First-principles data

| crystal | symmetry | system | functional | cell volume per atom [A^3/atom] | expt. |
|---|---|---|---|---|---|
| tetragonal PbGa2CdAs4 | #121 | - | PBE0-1/3 | 25.7 | - |
| MgZn2O3 | I4/mmm | at 6 GPa | BLYP+D3(BJ) | 9.4 | - |
| trigonal Al3NP2 | #156 | - | DFT-PBEsol | 16.8 | - |
| Mg4Zn4S5Se3 | P3m1 | - | DFT (LDA) | 21.7 | - |
| hexagonal In3Ru2Sc3 | #189 | - | DFT-PBEsol | 19.2 | - |
| tetragonal AlIn2Ir3 | #123 | biaxial ε_∥ = +2.4%, (001) plane | TM | 15.8 | - |
| triclinic InZn3AgS5 | #1 | under an applied pressure of 1 GPa | DFT-r2SCAN | 21.2 | - |
| hexagonal Al3Cu2IrY3 | #189 | - | DFT-r2SCAN | 19.3 | - |
| Ti2In | P63/mmc | - | DFT-PBEsol | 17.9 | - |
| hexagonal Ag5Ca | #191 | - | PBEsol+SOC | 20.1 | - |
| 6R-lead iodide | - | - | rev-vdW-DF2 | 42.6 | volume = 41.84 Å³/atom (diffraction) |
| trigonal ordered AlAs0.5Sb0.5 | #156 | - | DFT-r2SCAN | 26.1 | - |